Simulation summary

NH4Sn2I5 (space group I222, no. 23)
functional: r2SCAN meta-GGA
density: 3.31 g/cm³
energy above competing phases: 83 meV/atom
cohesive energy: 2.67 eV/atom

LiBaBr3 (space group Cmcm, no. 63)
functional: HSEsol
volume: 27.9 Å³/atom

KVTcO5 (space group C2/c)
functional: r2SCAN meta-GGA
net magnetic moment: 0.00 μB/atom

MgBrCl (space group P2_1/c, no. 14)
functional: HSE06+D3
net magnetic moment: 0.00 μB/atom

La2PoI2 (space group P-3m1, no. 164)
functional: r2SCAN+rVV10
net magnetic moment: 0.00 μB/atom

Li2SiAs2 (space group P2_12_12_1, no. 19)
functional: r2SCAN+rVV10
density: 3.36 g/cm³
energy above competing phases: -8 meV/atom
cohesive energy: 3.37 eV/atom

W2CoB2 (space group Immm, no. 71)
functional: r2SCAN meta-GGA
density: 14.65 g/cm³
energy above competing phases: -17 meV/atom
cohesive energy: 7.03 eV/atom
states at Fermi level: 0.47 per eV per atom

Li2Pt(OH)6 (space group P-3, no. 147)
functional: r2SCAN+D4
calculated band gap: 3.10 eV

Hf5Nb3Te4 (space group P4mm, no. 99)
functional: r2SCAN+rVV10
density: 9.92 g/cm³
energy above competing phases: 35 meV/atom
cohesive energy: 5.86 eV/atom
states at Fermi level: 0.74 per eV per atom

CsSmMnSe3 (space group Cmcm, no. 63)
functional: GGA-PBE
density: 4.91 g/cm³
energy above competing phases: -8 meV/atom

Na2PdGe (space group P6_3/mmc, no. 194)
functional: r2SCAN meta-GGA
formation energy: -0.23 eV/atom

Sr3Fe2O5Br2 (space group I4/mmm)
functional: r2SCAN+U+rVV10
calculated least direct gap: 2.67 eV

BaSr(CO3)2 (space group R-3c, no. 167)
functional: r2SCAN meta-GGA
net magnetic moment: 0.00 μB/atom

cubic RbGeBr3 (space group Pm-3m, no. 221)
functional: r2SCAN with spin-orbit coupling
inversion energy by r2SCAN (negative if inverted): 0.30 eV

CoMnFe4O8 (space group F-43m, no. 216), start: HSE06
functional: DFT (HSE06)
band gap of the HSE06 run from which G0W0 starts: 1.87 eV

S4N2 (space group P4_2nm, no. 102)
functional: r2SCAN+D4
density: 2.19 g/cm³
energy above competing phases: 443 meV/atom
experiment: S4N2 (phase not stated): density = 2.21 g/cm³

Zr6RePd2 (space group P-62m)
functional: GGA-PBEsol
net magnetic moment: 0.00 μB/atom

Ba3AcFe4O12 (space group Im-3m)
functional: r2SCAN+U
formation energy: -2.36 eV/atom

pre-perovskite PbTiO3 (space group I4/m, no. 87)
functional: r2SCAN+rVV10
calculated least direct gap: 2.58 eV

MgNiO(OH)F (space group P3m1)
functional: r2SCAN+U
formation energy: -2.15 eV/atom

FeO (space group P-1, no. 2)
functional: r2SCAN+U
density: 5.60 g/cm³
energy above competing phases: 48 meV/atom
states at Fermi level: 0.12 per eV per atom
experiment: FeO (cubic, Fm-3m): density = 5700 kg/m³, or 5.7 g/cm³ (298 K)

Bi2AlCrO6 (space group Pc), double counting: following, kelvin: 600
functional: PBEsol+DMFT at 600 K, paramagnetic
paramagnet's largest lasting local moment along one axis by DMFT: 2.9 μB
largest instantaneous local moment along one axis by DMFT: 3.04 μB

LiPO3 (space group Aem2, no. 39)
functional: HSE06 hybrid DFT
volume: 12.1 Å³/atom
experiment: LiPO3 (P21/c): volume = 11.91 Å³/atom (diffraction)

LiNdO2 (space group P-4m2, no. 115)
functional: r2SCAN meta-GGA
density: 5.88 g/cm³
energy above competing phases: 90 meV/atom